DFT results

hybrid DFT (HSE06) run on TaN in #194 finished: V/N = 10.6 A^3/atom; vs observed: volume 9.89 Å³/atom (diffraction)
DFT (PBEsol) run on Al2C in #194 finished: V/N = 13.1 A^3/atom
SG4 run on Sc2CuAl3 in #187 finished: V/N = 17.3 A^3/atom
r²SCAN+D3(BJ) run on Ba5SrB2P2O6 in P-6m2 finished: V/N = 21.3 A^3/atom
HSE03+SOC run on Ca2HfZrSbP3 in #6, +0.5% (001) biaxial strain finished: V/N = 22.8 A^3/atom
PET-OMAD-S (machine-learned potential) run on K2PbHfTe4 in #10, under 0.5 GPa pressure finished: V/N = 33.4 A^3/atom
DFT (PBEsol) run on CsZn4BiAs2 in P4/mmm, -1% uniaxial strain along [001] finished: V/N = 24.3 A^3/atom
r²SCAN+SOC run on LaCu3 in #166 finished: V/N = 18.6 A^3/atom